Simulation summary

According to DFT-r2SCAN, Y2Pt2O7 (Fd-3m) has a density ρ of 8.55 g/cm^3, an energy above the lowest-energy combination of other phases of -120 meV atom⁻¹ and an atomization energy per atom of 5.84 eV per atom.
According to DFT-PBE, the +1%-strained surface with H-Si-O-Si-CH3 dimer units has a strain plus steric repulsion energy of 0.20 eV per dimer and an IE of 4.37 eV.
According to r2SCAN+rVV10, BaAg4S3 (R-3m) has a formation enthalpy of -0.68 eV per atom.
According to VASP (PBEsol with hybrid band edges), GaAs–GaP alloy (20% GaP) doped with Zn to 10^19.3 cm⁻³, grown at 1000 °C, anion share 0.57 and a hydrogen partial pressure of 10^−1 bar, with a post-growth anneal at 550 °C has a supersaturation of the dopant of -0.458 eV.
At the r2SCAN+rVV10 level, BiCdClO2 (P21/m, No. 11) shows a volume per atom of 19.0 Å³/atom. In the lab, it shows a volume of 18.65 Å³/atom (293 K, diffraction).
According to DFT-r2SCAN, SrAgSF (Cmme) has a volume per atom of 19.7 Å³/atom.
At the DFT-r2SCAN level, BCuPt3 (Pm-3m, No. 221) shows a net magnetization of 0.00 μB per atom.
At the HSE06, with the vacuum from r2SCAN+rVV10 level, the (010) surface of Zn2ZrTiN4 (Pc) shows an IP_HSE06 of 5.18 eV and a HSE06 electron affinity of the most stable surface of 2.50 eV.
At the DFT-r2SCAN level, GaGeNiRh (R3, No. 146) shows a net magnetization of 0.00 μB per atom.
According to r2SCAN with spin-orbit coupling, tetrarooseveltite (AsBiO4) has a r2SCAN+SOC band gap of 3.08 eV.
According to r2SCAN+D4, BiZnO2Cl (Pmmn) has a net magnetization of 0.00 μB per atom.
At the DFT-r2SCAN level, PdAg2S (Cmcm) shows a volume per atom of 17.4 Å³/atom.
According to Quantum ESPRESSO (PBE, equivalent core), a surface with H2N–Si(NH)–Si–PH2 dimers has a Si 2p binding energy shift of the right atom of 0.15 eV.
According to DFT-HSE06, AsGaOSr (P63mc, No. 186) has a calculated bandgap energy of 2.16 eV.
At the DD-r2SCANH with spin-orbit coupling level, O2RbTl (R-3m, No. 166) shows a DD-r2SCANH minimum direct gap minus fundamental gap of 0.10 eV.
According to DFT-PBE, As4Nb5 (I4/m, No. 87) has a formation enthalpy of -0.63 eV per atom.
At the HSE06 with PBEsol spin-orbit and vibrational shifts level, magnesium-doped CuScO2 with a dopant concentration of 10^17.41 cm⁻³, annealed at 490 °C after growth at 490 °C, an anion share of 0.42, a copper share of 0 and a hydrogen partial pressure of 10^0 bar (remark: hydrogen from H2 or its compound with the anion, whichever gives it the lower chemical potential) shows an acceptor ionisation energy of 0.256 eV.
At the PET-MAD, by classical dynamics level, AgCl6KMg2 (Pmc21, No. 26) (element: Ag, temperature: 600, vacancies: 0) (remark: an upper limit) shows a base-10 logarithm of the tracer self-diffusion coefficient of silver (or an upper bound on it) in the perfect lattice at 600 K, from molecular dynamics with a universal machine-learning potential of -7.69 cm²/s and a universal-MLIP MD log₁₀(σ) for Ag ion conduction in the defect-free lattice at T = 600 K (value or upper bound) of -3.59 S/cm.
According to the study of a defect in DD-RSH-CAM (on r2SCAN's structures), a missing O atom in Li2O2Sr (P-3m1, No. 164) has a DD-RSH-CAM donor ionisation energy E_CBM − ED of the anion vacancy of 1.71 eV and a depth of the deepest CTL from the closest band edge (DD-RSH-CAM functional) of 3.00 eV.
According to DFT-PBE, the (010) surface of NbPt (Cmcm) (remark: perhaps lowered by a distortion) has a specific surface energy of 1.86 J m-2.
At the r2SCAN+rVV10 level, AgClO4Pb4 (P4/n, No. 85) shows a volume per atom of 20.8 Å³/atom. In experiments on it, the volume is 21.02 Å³/atom (diffraction).
At the DFT-r2SCAN level, BiCd2O6P (Cmc21, No. 36) shows a formation enthalpy of -1.80 eV per atom.
According to DFT-r2SCAN, ThNiCuGe2 (I-4m2) has a volume per atom of 17.1 Å³/atom.
At the r2SCAN+rVV10 level, Br2OTi (Imm2, No. 44) shows a density ρ of 4.24 g/cm^3, an energy above the lowest-energy combination of other phases of 98 meV atom⁻¹ and an atomization energy per atom of 4.69 eV per atom. Experiment gives Br2OTi (phase not stated) a density of 3.42 g/cm³ (293 K).
According to the study of a defect (r2SCAN+rVV10, against HSE06's band edges), a missing Po atom in AgPo2Tm (P-421m, No. 113) has a defect formation energy at mid-gap under the most favorable growth conditions of 2.58 eV.
According to HSE (33% exact exchange) defect energies in mass action, GaAs:Mg ([Mg] = 10^17.55 cm⁻³, growth temperature 700 °C, anion share 0.5) (remark: an upper limit) has a log10 of the compensating charge concentration in cm⁻³ of 12.
According to HSE06+D3, Cl2Hf (R-3m, No. 166) has a volume per atom of 20.0 Å³/atom.
At the r2SCAN+rVV10 level, InSe16Sm7Tl8 (R-3m, No. 166) shows a volume per atom of 29.4 Å³/atom.
According to Quantum ESPRESSO (PBE, equivalent core), the Br–Si–NH–Si–H dimer under +0.5% strain has a Si 2p binding energy shift of the right atom of 0.72 eV.
At the DFT-PBE level, a (211)-oriented surface of B2 IrSc shows a workfunction of 3.54 eV.
According to VASP (mBJ), a wurtzite (2H) Al2GaInN4 layer 8 µm thick with a dopant density of 2 × 10^15 cm^-3 has a breakdown voltage of 2460 V, a peak field Epk at the breakdown voltage of 3.23 MV/cm, a log10 of the tunneling current density at breakdown of -3.67 A/cm² and a field required for an electron-initiated impact ionization coefficient of 10⁴/cm of 4.03 MV/cm.
According to DFT-r2SCAN, Pt4AuInP (P4/mmm) has a volume per atom of 16.1 Å³/atom.